First-principles data

monoclinic Co<sub>2</sub>Ni<sub>2</sub>Cu<sub>3</sub> (No. 12) by DFT-PBEsol -> density of electronic states g(E) within roughly 0.4 eV on either side of the Fermi level 0.933 states/eV per atom, spin polarization near the Fermi level -58.69 %, maximum spin magnetic moment on a single atom 1.584 μB
CuGaOS (P21/c), (110) surface, 8.9 Å film by HSEsol -> EA 3.77 eV
cubic NbCoPb (No. 216) by PBEsol+DMFT -> max. long-lived d moment (PM state) 0.000 μB, largest instantaneous d-shell magnetic moment 1.753 μB
Nb6RuAu (Pm-3), neutral Ru vacancy, 32-atom cell, from the pure elements by DFT-HSE06 (remark: doubtful: it includes the strain energy of another functional's geometry) -> formation energy 5.08 eV
ScAg8Zn2 (C2/m) by DFT (LDA) (remark: doubtful: it includes the strain energy of another functional's geometry) -> formation energy from the elements -0.10 eV atom⁻¹
orthorhombic CuAsSe<sub>2</sub>(100) surface (No. 33), 11.4 Å film by DFT-PBEsol -> EA 4.48 eV
Ti5Pt3 (P-4m2), neutral Pt vacancy (14-fold site), 32-atom cell, Pt-rich by DFT-r2SCAN -> formation energy 4.03 eV
tetragonal Ta<sub>2</sub>MoPd (No. 123), tungsten dopant on a molybdenum site, 1 in 8 by DFT-r2SCAN -> density of electronic states g(E) within roughly 0.4 eV on either side of the Fermi level 0.770 states/eV per atom
tetragonal LaFeCoB<sub>2</sub>(100) surface (No. 119), 7.3 Å film by DFT-PBEsol -> density of electronic states g(E) within roughly 0.2 eV on either side of the Fermi level 0.701 states/eV per atom
trigonal Li<sub>5</sub>AgI<sub>6</sub> (No. 157) by DFT-PBEsol -> formation energy from the elements -1.20 eV atom⁻¹
TaIr2RuSi2 (I4mm) by DFT-PBEsol -> formation energy from the elements -0.67 eV atom⁻¹
tetragonal Sc<sub>2</sub>CoSi<sub>2</sub>(100) surface (No. 127), 15.2 Å film by r²SCAN+rVV10 -> density of electronic states g(E) within roughly 0.2 eV on either side of the Fermi level 0.688 states/eV per atom
HfS2, Ti substituting for Hf in a sheet, 6.25% Ti by DFT-HSE06 -> calculated maximum bandgap in the neighbourhood of the Fermi energy 1.996 eV, calculated E<sub>LUMO</sub> − E<sub>HOMO</sub> 1.996 eV
monoclinic K<sub>2</sub>AuBr<sub>5</sub> (No. 12) by DFT-HSE06 -> average volume per atom 36.2 Å^3/atom
monoclinic LaAg<sub>4</sub>In<sub>8</sub> (No. 12), platinum dopant on a silver site (site 2 of 2), 12.5% Pt by HSE03 -> density of electronic states g(E) within roughly 0.4 eV on either side of the Fermi level 0.296 states/eV per atom
cubic boron monoarsenide(110) surface, 6.8 Å film by PET-OMAD-S (machine-learned potential) -> surface energy 1.61 J m-2
X1-lutetium orthosilicate, gallium dopant on a silicon site, 1 in 4 by TM -> calculated maximum bandgap in the neighbourhood of the Fermi energy 3.421 eV, calculated E<sub>LUMO</sub> − E<sub>HOMO</sub> 0.550 eV; vs experiment: undoped Lu2SiO5 (C2/c): optical gap = 6.6 eV (8 K)
MgMnGe, (100) thin film, about 8 Å thick, with Ga for the outermost Mg by DFT-r2SCAN -> magnetic moment per atom 0.99 Bohr magnetons per atom
Y8C4Bi (C2/m) by DFT-HSE06 (remark: doubtful: it includes the strain energy of another functional's geometry) -> formation energy from the elements -0.45 eV atom⁻¹
monoclinic NaCr<sub>5</sub>Se<sub>8</sub> (No. 12) by DFT (LDA) -> calculated E<sub>LUMO</sub> − E<sub>HOMO</sub> 0.037 eV
tetragonal Y<sub>2</sub>HfGa<sub>2</sub>(100) surface (No. 127), 10.9 Å film by HSE12s -> E<sub>vac</sub> − E<sub>F</sub> 3.14 eV
orthorhombic Nd<sub>2</sub>Cu<sub>2</sub>Cd (No. 65) by WC -> density of electronic states g(E) within roughly 0.2 eV on either side of the Fermi level 2.878 states/eV per atom, spin polarization near the Fermi level 80.90 %, maximum spin magnetic moment on a single atom 3.693 μB
BaCuSe2, (001) film, about 9 Å thick (on the ordered crystal's own axes) by rev-vdW-DF2 -> E<sub>vac</sub> − E<sub>F</sub> 4.99 eV
PdGa (P213) by PET-OMat-S (machine-learned potential) -> formation energy from the elements -0.66 eV atom⁻¹; vs experiment: formation enthalpy = -143 kJ/mol (give or take 0.024, by high-temperature direct synthesis calorimetry)
D03 trimanganese silicide, zinc dopant on a manganese site (next to 8 Mn), 1 in 24 by PBEsol+DMFT -> max. long-lived d moment (PM state) 2.397 μB, largest instantaneous d-shell magnetic moment 2.821 μB
orthorhombic MnFeB<sub>2</sub> (No. 38) by PET-OMat-S (machine-learned potential) -> lowest Γ-point phonon frequency excluding acoustic modes (imaginary reported as negative) 254.0 cm-1
cubic RuFeCoGa (No. 216), zinc dopant on a cobalt site, 25% Zn by WC -> density of electronic states g(E) within roughly 0.4 eV on either side of the Fermi level 0.565 states/eV per atom, spin polarization near the Fermi level -9.10 %, total magnetization of the cell 16.8 μB, maximum spin magnetic moment on a single atom 2.813 μB
trigonal Mg<sub>2</sub>HgZnTe<sub>4</sub>(11-20) surface (No. 156), 9.0 Å film by DFT-PBEsol -> calculated band-gap energy 1.67 eV
GdCu5 (F-43m), Mn substituting for Cu (6-fold site), 1 in 20 by DFT-r2SCAN -> substitution energy E<sub>sub</sub> 0.33 eV
tetragonal CaPt<sub>4</sub>Ge<sub>2</sub>(001) surface (No. 136), 5.9 Å film by r²SCAN+SOC (remark: doubtful: it includes the strain energy of another functional's geometry) -> surface energy 1.44 J m-2
tetragonal Ru<sub>5</sub>Sn<sub>7</sub> (No. 107) by r²SCAN+SOC -> density of electronic states g(E) within roughly 0.4 eV on either side of the Fermi level 0.666 states/eV per atom
monoclinic TaIr<sub>8</sub>Al<sub>27</sub> (No. 12), middle pair by r²SCAN+SOC (remark: doubtful: it includes the strain energy of another functional's geometry) -> pair interaction energy (negative = attractive) 0.537 eV